revPBE predicts that the (111) facet of cesium chlorostannate (Cs2SnCl6) in Fm-3m, cubic (17.3 Å film) has a calculated band gap of 2.75 eV. Experiment gives bulk Cs2SnCl6 (Fm-3m) an optical gap of 4.89 eV (powder, diffuse reflectance).